Relaxed structures from a DFT study of interstitial C in Si3N4 (P63/m)

They can include metastable forms, forms that only their symmetry keeps from distorting, and reference structures, such as a clean host or a free molecule. Many lattices were held, and may come from another functional.

A supercell with the defect (1 C, 120 N and 90 Si atoms, charge -2), relaxed in r2SCAN:
211
Lattice="0 -13.1728 0 -11.408 -6.5864 0 0 0 -14.5277" pbc="T T T"
Si -3.794 -3.842 -13.899
N -10.03 -17.809 -13.799
N -11.401 -15.393 -13.802
N -6.655 -15.303 -13.799
Si -9.818 -14.712 -13.796
Si -5.259 -14.286 -13.769
N -9.96 -12.988 -13.798
N -2.405 -12.947 -13.782
N -6.227 -11.178 -13.794
Si -7.822 -10.493 -13.798
Si -0.206 -10.511 -13.799
N -10.372 -8.798 -13.789
N -7.595 -8.776 -13.8
N -2.773 -8.753 -13.794
Si -6.005 -8.081 -13.801
Si -8.993 -7.758 -13.798
Si -1.361 -7.725 -13.809
N -6.179 -6.362 -13.803
Si -2.28 -1.548 -13.766
N -3.913 -15.266 -13.653
N -2.696 -5.233 -13.653
Si -9.181 -18.254 -12.352
Si -10.063 -12.025 -12.357
Si -11.242 -9.289 -12.359
Si -6.159 -5.384 -12.363
N -0.067 -4.424 -12.362
N -4.829 -4.318 -12.367
Si -7.398 -15.857 -12.344
N -8.992 -15.17 -12.335
N -5.286 -13.332 -12.314
Si -2.43 -12.008 -12.347
Si -5.404 -11.619 -12.332
N -8.644 -10.996 -12.345
N -3.807 -10.956 -12.33
N -1.013 -11.004 -12.339
Si -3.585 -9.242 -12.345
N -5.174 -8.544 -12.345
N -1.255 -6.885 -12.286
N -9.024 -6.805 -12.35
Si -1.661 -5.208 -12.328
N -7.598 -4.399 -12.346
N -1.378 -1.933 -12.309
N -10.024 -17.821 -10.895
N -6.596 -15.34 -10.888
Si -9.808 -14.703 -10.888
Si -5.189 -14.32 -10.892
N -9.986 -12.975 -10.891
N -2.417 -12.95 -10.885
N -6.238 -11.166 -10.877
Si -7.832 -10.49 -10.896
Si -0.195 -10.532 -10.889
N -10.395 -8.792 -10.903
N -7.61 -8.774 -10.893
N -2.777 -8.765 -10.88
Si -6.017 -8.088 -10.901
Si -9.005 -7.754 -10.904
Si -1.339 -7.794 -10.863
N -6.18 -6.366 -10.905
N -2.451 -4.662 -10.871
Si -4.022 -3.903 -10.924
Si -2.217 -1.503 -10.883
N -11.378 -15.418 -10.84
N -3.802 -15.351 -10.844
Si -6.211 -5.425 -9.452
Si -9.188 -18.253 -9.444
Si -7.389 -15.851 -9.44
N -8.971 -15.146 -9.432
N -5.228 -13.369 -9.432
Si -10.029 -12.025 -9.444
Si -2.434 -12.012 -9.439
Si -5.404 -11.646 -9.437
N -8.63 -10.996 -9.437
N -3.812 -10.969 -9.428
N -1.015 -11.016 -9.435
Si -11.203 -9.272 -9.45
Si -3.599 -9.255 -9.439
N -5.18 -8.546 -9.442
N -9.022 -6.805 -9.445
N -1.386 -6.813 -9.426
Si -1.598 -5.088 -9.442
N -7.603 -4.395 -9.436
N -4.825 -4.397 -9.442
N -0.006 -4.403 -9.439
N -1.368 -1.959 -9.437
N -10.028 -17.801 -7.991
N -11.402 -15.381 -7.977
N -6.582 -15.351 -7.985
N -3.801 -15.366 -7.983
Si -9.812 -14.698 -7.987
Si -5.183 -14.326 -7.987
N -9.991 -12.973 -7.987
N -2.409 -12.965 -7.99
N -6.236 -11.199 -7.982
Si -7.82 -10.498 -7.987
Si -0.204 -10.51 -7.989
N -10.385 -8.775 -7.996
N -7.604 -8.783 -7.987
N -2.784 -8.764 -7.984
Si -6.015 -8.1 -7.991
Si -8.99 -7.75 -7.994
Si -1.373 -7.753 -7.98
N -6.196 -6.378 -7.993
N -2.43 -4.63 -7.989
Si -4.011 -3.912 -7.998
Si -2.213 -1.516 -7.999
N -1.368 -1.964 -6.56
Si -9.191 -18.248 -6.538
Si -7.39 -15.85 -6.534
N -8.974 -15.148 -6.538
N -5.22 -13.376 -6.534
Si -10.025 -12.022 -6.535
Si -2.429 -12.014 -6.541
Si -5.398 -11.653 -6.533
N -8.624 -10.998 -6.534
N -3.808 -10.973 -6.539
N -1.016 -11.008 -6.539
Si -11.197 -9.267 -6.543
Si -3.595 -9.258 -6.533
N -5.178 -8.55 -6.536
N -9.015 -6.8 -6.542
N -1.396 -6.803 -6.535
Si -6.217 -5.43 -6.539
Si -1.592 -5.078 -6.54
N -7.603 -4.394 -6.537
N -4.819 -4.41 -6.544
N 0 -4.398 -6.545
N -10.029 -17.806 -5.087
N -11.396 -15.387 -5.103
N -3.802 -15.366 -5.113
N -6.588 -15.347 -5.082
Si -9.811 -14.699 -5.086
Si -5.183 -14.328 -5.079
N -9.985 -12.973 -5.086
N -2.408 -12.96 -5.095
N -6.23 -11.195 -5.084
Si -7.817 -10.498 -5.08
Si -0.202 -10.511 -5.087
N -10.388 -8.77 -5.092
N -7.603 -8.782 -5.086
N -2.78 -8.764 -5.086
Si -6.013 -8.1 -5.08
Si -1.365 -7.759 -5.085
Si -8.99 -7.749 -5.086
N -6.196 -6.378 -5.086
N -2.428 -4.636 -5.099
Si -4.007 -3.916 -5.086
Si -2.214 -1.513 -5.119
N -1.357 -6.824 -3.65
N -1.377 -1.954 -3.693
Si -9.191 -18.248 -3.63
Si -7.395 -15.853 -3.629
N -8.985 -15.167 -3.642
N -5.227 -13.37 -3.632
Si -10.027 -12.021 -3.627
Si -2.424 -12.008 -3.639
Si -5.392 -11.647 -3.629
N -8.621 -10.996 -3.63
N -3.803 -10.965 -3.642
N -1.012 -11.004 -3.639
Si -11.213 -9.266 -3.635
Si -3.585 -9.249 -3.624
N -5.171 -8.544 -3.631
N -9.009 -6.798 -3.637
Si -6.208 -5.422 -3.629
Si -1.596 -5.109 -3.637
N -7.604 -4.396 -3.635
N -4.829 -4.394 -3.647
N -0.004 -4.4 -3.648
Si -2.258 -1.51 -2.253
N -10.032 -17.808 -2.18
N -11.402 -15.388 -2.197
N -3.842 -15.36 -2.25
N -6.618 -15.331 -2.177
Si -9.817 -14.712 -2.184
Si -5.207 -14.328 -2.172
N -9.953 -12.99 -2.194
N -2.399 -12.951 -2.195
N -6.221 -11.184 -2.182
Si -7.81 -10.494 -2.175
Si -0.207 -10.509 -2.177
N -10.373 -8.769 -2.196
N -7.593 -8.776 -2.181
N -2.774 -8.752 -2.178
Si -6.004 -8.088 -2.172
Si -8.982 -7.748 -2.182
Si -1.357 -7.725 -2.159
N -6.182 -6.366 -2.174
N -2.471 -4.754 -2.244
Si -3.976 -3.922 -2.175
C -1.487 -2.128 -0.757
Si -9.187 -18.252 -0.724
Si -7.408 -15.85 -0.722
N -9 -15.17 -0.731
N -5.252 -13.362 -0.724
Si -10.013 -12.049 -0.733
Si -2.425 -12.03 -0.715
Si -5.394 -11.638 -0.721
N -11.362 -11.029 -0.746
N -8.604 -11.01 -0.728
N -3.799 -10.967 -0.727
N -1.015 -11.011 -0.727
Si -11.165 -9.318 -0.733
Si -3.58 -9.248 -0.72
N -5.169 -8.547 -0.724
N -9.019 -6.805 -0.726
N -1.328 -6.788 -0.733
Si -6.179 -5.394 -0.718
N -7.603 -4.395 -0.726
N -4.826 -4.346 -0.74
Si -1.661 -4.967 -0.628
N -2.177 -3.338 -0.188

A supercell with the defect (1 C, 48 N and 36 Si atoms, charge -2), relaxed in HSE06:
85
Lattice="3.7991 -6.5802 5.8041 -7.5982 0 5.8041 -3.7991 -6.5802 -5.8041" pbc="T T T"
N -2.773 -8.774 -2.18
N -6.195 -6.349 -2.157
N -2.461 -4.779 -2.237
Si -3.959 -3.952 -2.159
N -1.021 -10.998 -0.727
Si -3.576 -9.251 -0.722
N -5.154 -8.535 -0.714
N -9.014 -6.796 -0.718
N -1.337 -6.79 -0.735
Si -6.184 -5.389 -0.708
N -4.818 -4.36 -0.727
C -1.492 -2.146 -0.733
Si -1.658 -4.973 -0.627
N -2.177 -3.348 -0.194
Si -3.778 -3.846 0.63
Si -0.207 -10.502 0.731
N -7.577 -8.783 0.718
N -2.769 -8.751 0.731
N 0.006 -8.795 0.697
Si -5.997 -8.081 0.725
Si -8.967 -7.762 0.726
Si -1.362 -7.719 0.719
N -6.174 -6.362 0.726
Si -2.273 -1.536 0.777
N -2.687 -5.236 0.874
N -3.897 -2.103 0.887
Si -2.413 -11.99 2.187
Si -5.395 -11.618 2.194
N -3.803 -10.954 2.191
N -1.021 -10.977 2.177
Si -3.579 -9.243 2.178
N -5.169 -8.558 2.164
N -1.263 -6.873 2.238
N -8.967 -6.826 2.159
Si -6.157 -5.381 2.165
Si 1.343 -5.425 2.158
Si -1.653 -5.197 2.197
Si -9.179 -5.114 2.172
N -7.597 -4.401 2.166
N -0.065 -4.409 2.156
N -4.817 -4.32 2.157
Si -7.407 -2.686 2.182
Si 0.18 -2.69 2.177
N -1.367 -1.925 2.224
N -6.232 -11.178 3.642
Si -7.823 -10.489 3.625
N -7.596 -8.785 3.604
N -0.009 -8.817 3.607
N -2.8 -8.743 3.639
Si -6.012 -8.101 3.603
Si 1.549 -8.102 3.564
Si -8.969 -7.728 3.64
N -6.137 -6.382 3.597
N 1.416 -6.368 3.617
N -2.436 -4.641 3.648
Si -4.013 -3.901 3.601
N -6.577 -2.169 3.623
Si -5.176 -1.157 3.632
Si -1.358 -7.788 3.665
N -3.784 -2.178 3.678
Si -2.203 -1.492 3.654
N -5.188 -8.562 5.049
Si -5.389 -11.651 5.084
N -3.803 -10.968 5.085
Si -3.604 -9.253 5.082
N -1.421 -6.793 5.097
Si -6.201 -5.45 5.056
Si 1.377 -5.443 5.089
Si -1.593 -5.069 5.085
N -7.557 -4.441 5.06
N -4.803 -4.412 5.073
N -0.001 -4.388 5.084
Si -7.353 -2.734 5.08
N -6.227 -11.223 6.525
N -2.846 -8.716 6.532
Si -6.015 -8.111 6.497
N -6.164 -6.387 6.517
N -2.424 -4.611 6.54
Si -4.012 -3.912 6.522
N -6.556 -2.211 6.544
Si -1.447 -7.707 6.573
N 1.404 -6.354 6.554
N -5.19 -8.56 7.934
N -1.468 -6.749 8.016
N -4.833 -4.411 7.974

A supercell with the defect (1 C, 48 N and 36 Si atoms, charge -2), relaxed in PBEsol:
85
Lattice="3.8129 -6.6042 5.8211 -7.6259 0 5.8211 -3.8129 -6.6042 -5.8211" pbc="T T T"
N -2.773 -8.805 -2.187
N -6.223 -6.379 -2.162
N -2.475 -4.796 -2.239
Si -3.98 -3.966 -2.162
N -1.034 -11.038 -0.727
Si -3.579 -9.285 -0.725
N -5.166 -8.573 -0.716
N -9.044 -6.811 -0.72
N -1.332 -6.808 -0.739
Si -6.214 -5.414 -0.71
N -4.847 -4.373 -0.726
C -1.493 -2.165 -0.732
Si -1.666 -4.996 -0.627
N -2.182 -3.364 -0.183
Si -3.801 -3.862 0.636
Si -0.217 -10.538 0.735
N -7.604 -8.815 0.72
N -2.77 -8.779 0.733
N 0.005 -8.827 0.699
Si -6.016 -8.119 0.726
Si -8.994 -7.783 0.726
Si -1.36 -7.739 0.722
N -6.2 -6.394 0.728
Si -2.279 -1.547 0.781
N -2.716 -5.274 0.872
N -3.912 -2.111 0.895
Si -2.428 -12.039 2.195
Si -5.418 -11.648 2.2
N -3.816 -10.992 2.198
N -1.033 -11.016 2.187
Si -3.581 -9.276 2.184
N -5.182 -8.599 2.169
N -1.251 -6.887 2.245
N -8.994 -6.843 2.164
Si 1.338 -5.453 2.163
Si -6.184 -5.408 2.171
Si -1.665 -5.208 2.198
Si -9.216 -5.124 2.178
N -7.624 -4.417 2.172
N -0.069 -4.423 2.16
N -4.845 -4.332 2.158
Si -7.424 -2.697 2.188
Si 0.189 -2.7 2.182
N -1.364 -1.932 2.231
Si -7.863 -10.527 3.636
N -0.005 -8.851 3.621
N -7.623 -8.818 3.612
N -2.802 -8.769 3.649
Si -6.03 -8.141 3.612
Si 1.562 -8.139 3.575
Si -8.995 -7.75 3.649
N -6.158 -6.414 3.606
N 1.42 -6.398 3.628
Si -4.037 -3.911 3.61
N -6.594 -2.173 3.635
Si -5.189 -1.152 3.642
N -6.261 -11.21 3.652
Si -1.353 -7.808 3.677
N -2.452 -4.65 3.655
N -3.797 -2.185 3.691
Si -2.207 -1.503 3.666
Si -5.413 -11.684 5.098
N -3.818 -11.006 5.1
Si -3.608 -9.287 5.096
N -5.203 -8.602 5.062
N -1.42 -6.807 5.111
Si -6.229 -5.478 5.069
Si 1.376 -5.469 5.104
Si -1.602 -5.077 5.099
N -7.588 -4.461 5.071
N -4.831 -4.428 5.086
N -0.001 -4.403 5.098
Si -7.372 -2.747 5.095
N -6.257 -11.257 6.546
Si -6.033 -8.149 6.515
N -6.187 -6.419 6.535
Si -4.038 -3.925 6.54
N -2.849 -8.742 6.55
Si -1.448 -7.726 6.592
N 1.406 -6.384 6.574
N -2.44 -4.62 6.558
N -6.57 -2.219 6.563
N -5.203 -8.6 7.956
N -1.471 -6.762 8.04
N -4.863 -4.429 7.997
